Within r²SCAN, hexagonal Ti6CoAs2 in #189 is found to have a shear modulus of 86 GPa and a Young's modulus of 216 GPa.
Within G0W0@r2SCAN, with spin-orbit coupling where it matters, at 300 K, Pd3P2S8 in P-3m1 (start: r²SCAN, carriers: holes) is found to have a density-of-states mass of the holes by G0W0 of 3.06 mₑ.
orthorhombic HfFeP in #62 was studied in r2SCAN+rVV10, where its density equals 10.55 g/cm³, its energy above competing phases equals 20 meV/atom, its cohesive energy equals 6.04 eV/atom and its states at Fermi level equals 0.40 per eV per atom.
Within r2SCAN+rVV10, a neutral missing tellurium atom (v_Te) in monoclinic Tl3BiTe in #11 (Te-rich) is found to have a defect formation energy of 2.00 eV.
triclinic Bi8ScIn7O24 in #1 was studied in r2SCANh, where its energy of formation equals -1.64 eV/atom.
monoclinic ScNb2O6 in #14 was studied in r²SCAN, where its energy of formation equals -3.14 eV/atom.
trigonal Rb2PtC2 in #164 was studied in r2SCAN+rVV10, where its shear modulus equals 18 GPa and its Young's modulus equals 48 GPa.
Within r²SCAN, γ-Mg2SiO4 is found to have a volume of 9.3 Å³/atom. In the lab, it shows a volume of 9.36 Å³/atom (diffraction).
Within r2SCAN+rVV10, CoIn7As8S32 in I-4 is found to have a density of 3.45 g/cm³, an energy above competing phases of 107 meV/atom and a cohesive energy of 3.33 eV/atom.
tetragonal Os2Al3 in #139 was studied in r²SCAN, where its bulk modulus equals 220 GPa.
Within r²SCAN, rhombohedral SrGa2Sb2 in #166 is found to have an energy of the cheapest swap of two unlike atoms of 1.59 eV.
Within r²SCAN, rhombohedral VMnCo4Si2 in #166 is found to have a bulk modulus of 232 GPa.
Within r²SCAN, a (20-21)-oriented hexagonal Ru3Rh surface in #194 is found to have a surface energy of 2.97 J/m2.
Within r²SCAN, orthorhombic PbHf2O5 in #59 is found to have a volume of 12.6 Å³/atom.
CrGa15Si8Te8 in C2 was studied in r2SCAN+rVV10, where its energy of formation equals -0.13 eV/atom.
Within r²SCAN, tetragonal ordered Mg0.5Hg0.5Se in #122 is found to have an energy of formation of -0.85 eV/atom.
Within r²SCAN, a (001)-oriented monoclinic BiMg4Al3Cr4S16 surface in #10 is found to have a surface energy of 0.67 J/m2.
H-type La2Si2O7 in P-1 was studied in SCAN, where its net moment equals 0.00 μB/atom.
Within r²SCAN, a (100)-oriented monoclinic Ta3Nb2Ge4 surface in #14 is found to have a surface energy of 1.51 J/m2.
a (10-1)-oriented monoclinic Ir4Si5 surface in #11 was studied in r2SCAN+rVV10, where its surface energy equals 2.16 J/m2.
Within the study of adsorption in HSE06 (starting from r2SCAN's structures), a (10-11)-oriented rhombohedral Tm2MoAl3 surface in #166 is found to have an adsorption energy of OH by HSE06 of -1.84 eV, an adsorption energy of Cl by HSE06 of -2.33 eV and an adsorption energy of Cl less that of OH by HSE06 of -0.492 eV.
Within r2SCAN+rVV10, tetragonal In4GeAs2S in #82 is found to have a bulk modulus of 57 GPa.
Within r²SCAN, a (201)-oriented tetragonal Sr2BeSi2O7 surface in #113 is found to have a surface energy of 0.99 J/m2.
Within a Pourbaix diagram (r2SCAN, with tabulated energies of ions and oxides), monoclinic InB3O6 in #5 (pH: 7) is found to have a driving force to decompose in water at pH 7 and 1.23 V of 0.17 eV per atom, a share of its atoms other than O and H that dissolve or leave as gas at pH 7 and 1.23 V of 75 % and a volume of the solids with oxygen that it turns into at pH 7 and 1.23 V, over its own of 0.5.